Computed values

HSE06 predicts that SiGe4C3 (I-42m) has a calculated energy gap of 1.09 eV.
HSE06 gives the (101̄0) In₃PAs₂ surface (P3̄m1) (13.7 Å thin film) a calculated energy gap of 0.00 eV. Experimentally, bulk In3PAs2 (alloy, F-43m) has a band gap of 0.7 eV (0 K, transmission edge and photoluminescence).